orthorhombic YbH₂ (space group Pnma), uniaxial [100] strain of +2% by PBEsol => c-axis lattice parameter 6.541 angstrom, calculated density 8.943 g/cm³, average nearest-neighbor distance 2.236 angstrom, minimum distance from Yb to its nearest neighbors 2.174 angstrom, distance from Yb to its farthest first-shell neighbor 2.500 angstrom, average lateral strain -0.362 % [experiment: YbH2 (Pnma): a = 5.871, b = 3.561, c = 6.763 Å (diffraction, on the paper's own axes); unstrained YbH2 (orthorhombic, Pnma): density = 8.09 g/cm³]
hexagonal Nb₃CrS₆ (space group P6₃22), under biaxial strain of +1.5% in the (101̄0) plane by PBEsol => c-axis lattice parameter 12.06 angstrom, calculated density 5.056 g/cm³, average nearest-neighbor distance 2.410 angstrom, minimum distance from S to its nearest neighbors 2.385 angstrom, distance from S to its farthest first-shell neighbor 2.497 angstrom, εzz (z normal to the (101̄0) plane) -0.627 % [experiment: unstrained Nb3CrS6 (sqrt3 x sqrt3 Cr-intercalated 2H-NbS2, P6322): a = 5.74, c = 12.108 Å (293 K, single crystal X-ray diffraction)]
tetragonal Bi₄Mn₂CaBa (space group P4mm), under biaxial strain of -2% in the (100) plane by PBEsol (remark: not the ground state) => c-axis lattice parameter 10.78 angstrom, calculated density 8.406 g/cm³, average nearest-neighbor distance 3.030 angstrom, minimum distance from Ca to its nearest neighbors 3.320 angstrom, distance from Ca to its farthest first-shell neighbor 3.431 angstrom, εzz (z normal to the (100) plane) 1.639 %
tetragonal TiGeO₄ (space group P4̄m2) by PBE (remark: doubtful) => c-axis lattice parameter 5.595 angstrom
w-BN (space group P63mc), +0.8% biaxial strain in the (10-10) plane by PBEsol => c-axis lattice parameter 4.239 angstrom, calculated density 3.451 g/cm³, average nearest-neighbor distance 1.561 angstrom, minimum distance from B to its nearest neighbors 1.561 angstrom, distance from B to its farthest first-shell neighbor 1.588 angstrom, εzz (z normal to the (101̄0) plane) -0.169 % [experiment: unstrained BN (w-BN, P63mc): a = 2.55, c = 4.213 Å (298 K, X-ray structural analysis); unstrained BN (wurtzite, P63mc): density = 3.47 g/cm³ (calculated from X-ray data)]
tetragonal InAgZr₂ (space group P4mm) by LDA (remark: doubtful) => c-axis lattice parameter 6.545 angstrom
tetragonal Pd₂Pt (space group I4/mmm), uniaxial [100] strain of -2% by PBE => c-axis lattice parameter 12.03 angstrom, calculated density 14.77 g/cm³, average nearest-neighbor distance 2.732 angstrom, minimum distance from Pt to its nearest neighbors 2.732 angstrom, distance from Pt to its farthest first-shell neighbor 2.799 angstrom, average lateral strain 0.738 %
rhombohedral Hf₂CN (space group R3̄m), under biaxial strain of +2% in the (112̄0) plane by r2SCAN => c-axis lattice parameter 16.18 angstrom, calculated density 12.89 g/cm³, average nearest-neighbor distance 2.293 angstrom, minimum distance from C to its nearest neighbors 2.287 angstrom, distance from C to its farthest first-shell neighbor 2.311 angstrom, εzz (z normal to the (112̄0) plane) -0.964 %